[DFT (r2SCAN)] Pt3PdCoNiSi6 [Pm]: a = 4.884 Å, b-axis lattice constant = 3.313 Å, unit-cell edge length c = 9.925 Å, density = 10.11 g/cm^3, average nearest-neighbor distance = 2.367 Å, cell angle beta (conventional cell) = 90.09 °
[DFT (r2SCAN)] Cr3Ge [P63/mmc]: D(E) averaged from about 0.4 eV below to about 0.4 eV above E_F = 0.892 states/eV per atom
[DFT-PBEsol] orthorhombic FeRuTa6 [Amm2, no. 38], superlattice with 1/1 periodicity: mean atomic volume = 16.1 Å^3/atom
[hybrid DFT (HSE06)] Ca2Mg4Se3S3 [P2/m], 1 + 1 superlattice (remark: doubtful): CBM effective mass = 0.42 m₀
[DFT-PBEsol] FePtMn2Ni4 [Amm2]: magnetic moment per atom = 1.49 μB/atom
[DFT-PBEsol] tetragonal IrLaPdSb2 [P4/nmm, no. 129]: mean atomic volume = 21.8 Å^3/atom
[PBEsol+DMFT] monoclinic MoO4Ta [P2/m, no. 10]: highest long-lived on-site d-electron moment in the paramagnetic (PM) phase = 2.693 Bohr magnetons, maximum equal-time d-shell moment = 2.885 Bohr magnetons
[r2SCAN+SOC] trigonal AgHf4HgN2 [P-3m1, no. 164], superlattice with 2/2 periodicity: D(E) averaged from about 0.4 eV below to about 0.4 eV above E_F = 0.396 states/eV per atom
[DFT (r2SCAN)] hexagonal Al3CuScTi [P-6m2, no. 187], superlattice with 2/2 periodicity: ΔH_f = -0.41 eV atom⁻¹
[r2SCAN-L] trigonal Al2Au2HfNi2Zr [P-3m1, no. 164], superlattice with 2/2 periodicity (remark: doubtful: it includes the strain energy of another functional's geometry): ΔH_f = -0.56 eV atom⁻¹
[vdW-DF-cx] MnAg4ZnAl2 [P4/mmm]: D(E) averaged from about 0.4 eV below to about 0.4 eV above E_F = 0.366 states/eV per atom, DOS spin polarization near E_F = -22.61 %, largest local magnetic moment (spin contribution) = 3.555 Bohr magnetons
[MACE-MPA-0 (machine-learned potential)] monoclinic Bi2Cs3RbSb2Sn4 [Pm, no. 6], superlattice with 2/2 periodicity: bulk modulus K = 17 GPa
[BEEF-vdW] orthorhombic BaCaCuLiO4 [Pmm2, no. 25], superlattice with 2/2 periodicity (remark: doubtful: it includes the strain energy of another functional's geometry): ΔH_f = -1.94 eV atom⁻¹
[DFT (r2SCAN)] hexagonal GePdPt [P6_3mc, no. 186]: D(E) averaged from about 0.4 eV below to about 0.4 eV above E_F = 0.316 states/eV per atom
[DFT-PBEsol] CsCl-type FeV: density = 7.756 g/cm^3, average nearest-neighbor distance = 2.458 Å, a = 2.838 Å, avg. distance from Fe to its 8 NNs = 2.458 Å; vs experiment: a = 2.91 Å (295 K, experimental value quoted from the Pearson database)
[MACE-MPA-0 (machine-learned potential)] tetragonal CoIn2 [I4/mcm, no. 140]: bulk modulus K = 72 GPa